Benchmark for Cs4B9Se9 (P-1)

Volume. Calculations give 26.08 Å³/atom with r2SCAN+rVV10. Experiment gives 26.52 Å³/atom (diffraction).